DFT results

PBE predicts that HfMoTi2O8 [Cmm2] has a volume per atom of 11 Å³ per atom.

PBE gives HfVN2 [P4/mmm] (-1.2% uniaxial strain along [100]) (remark: not the ground state) a density of states N(E) averaged over approximately E$_F$ ± 0.2 eV of 0.696 states/eV per atom, an average Fermi velocity of 3.669 10⁵ m/s, a spin polarization near the Fermi level of 48.85 %, a highest spin magnetic moment among all atomic sites of 1.322 μB, an elastic strain energy of 1.920 meV atom⁻¹ and a uniaxial stress (+ tensile, − compressive) of -4.648 GPa.

PW91 gives TaCu [P4/mmm] a calculated energy gap of 0.0 eV.

Experimentally, unstrained LiTaO3 (R3c) has a smallest direct gap of 4.9 eV (298 K). vdW-DF2 gives LiNbO3-type LiTaO$_3$ (-1% uniaxial strain along [11-20]) a calculated minimum direct band gap of 3.730 eV.

MACE-MPA-0 (machine-learned potential) gives Eu$_2$SrIrO$_6$ [Fm$\bar{3}$m, no. 225] a lowest Γ-point phonon frequency excluding acoustic modes (imaginary reported as negative) of -239.1 cm⁻¹.

MACE-MPA-0 (machine-learned potential) predicts that TiW3Co8 [P-4m2] has a ΔH$_f$ of 0.0 eV atom⁻¹.

PET-MAD-S 1.6+D3(BJ) (machine-learned potential) predicts that W$_3$MoSe$_{12}$ [P4, no. 75] (at 2 GPa) (remark: doubtful: it relaxed to a cell whose proportions differ from the given one's by over 8%) has a volume per atom of 25 Å³ per atom.

HSE06 predicts that a nanosheet of Bi$_4$Se$_3$Te$_3$ has a calculated energy gap of 1.3 eV.

PBE predicts that Mn$_2$SnTiO$_6$ [R3, no. 146] has an electron effective mass of 0.47 m_0.

PET-OMat-S (machine-learned potential) predicts that InBPSb [R3m, no. 160] has a lowest Γ-point phonon frequency excluding acoustic modes (imaginary reported as negative) of 70.54 cm⁻¹.

When ZrN (Fm-3m) is measured, the volume is 11.99 Å³/atom (diffraction). r2SCAN predicts that rock salt ZrN [Fm$\bar{3}$m, no. 225] has a volume per atom of 12 Å³ per atom.

LDA gives HgCdSeTe [R3m, no. 160] a ΔH$_f$ of -0.2 eV atom⁻¹.

r2SCAN+D3(BJ) predicts that a sheet of AlI3 (+1% biaxial strain in its plane) has an E$_{vac}$ − E$_{CBM}$ of 3.6 eV.

PBE predicts that ZrTa$_2$TiSi$_4$ [Pmm2, no. 25] (-1.5% uniaxial strain along [010]) has a density of states N(E) averaged over approximately E$_F$ ± 0.2 eV of 0.522 states/eV per atom, an elastic strain energy of 1.433 meV atom⁻¹ and a uniaxial stress (+ tensile, − compressive) of -1.967 GPa.

HSEsol gives a sheet of SnMgO2 (+3% uniaxial strain along a shortest lattice vector) (remark: doubtful) an E$_{vac}$ − E$_{CBM}$ of 1.1 eV.

SevenNet-l3i5 (machine-learned potential) gives Cs2RbI3 [I4/mmm] a ΔH$_f$ of -1.6 eV atom⁻¹.

r2SCAN predicts that La$_2$Sb [I4/mmm, no. 139] (+1.6% biaxial strain in the (001) plane, other dimensions held) has a density of states N(E) averaged over approximately E$_F$ ± 0.2 eV of 1.224 states/eV per atom.

optB88-vdW gives WMoP2I2 [Pmc21] (at 4 GPa) a volume per atom of 22 Å³ per atom.

In the lab, MnTe (P63/mmc) shows a volume of 26.62 Å³/atom (diffraction). PBEsol predicts that MnTe [Fm$\bar{3}$m, no. 225] (remark: not the ground state) has a volume per atom of 22 Å³ per atom.

HSE06 gives a nanosheet of WSSe a calculated energy gap of 2.4 eV.

HSE06@PBE gives SnPtS4 [P2/m] (-2% biaxial strain in the (100) plane) a calculated minimum direct band gap of 2.011 eV.

PBEsol gives TiNbGe2 [R-3m] a density of states N(E) averaged over approximately E$_F$ ± 0.2 eV of 0.630 states/eV per atom, an average Fermi velocity of 3.461 10⁵ m/s, an orientationally averaged unscreened plasma frequency of 3.723 eV, an ab-plane unscreened plasma frequency of 3.966 eV, an ω$_p$ ∥ c of 3.182 eV and a direction-averaged resistivity scaling figure of merit (ρ$_{0λ}$) of 13.55 10⁻¹⁶ Ω m².

rev-vdW-DF2 predicts that CdSnO$_2$ [P4/nmm, no. 129] has an a of 4.140 Å, a c-axis length of 9.398 Å, a calculated density of 5.424 g/cm³ and an average distance from each atom to its closest neighbor of 2.255 Å.

WC gives WMoN [P2/m] (+4.5% shear strain between [010] and [100]) a density of states N(E) averaged over approximately E$_F$ ± 0.2 eV of 0.567 states/eV per atom, an elastic strain energy of 7.971 meV atom⁻¹ and a shear component of the stress tensor of 4.804 GPa.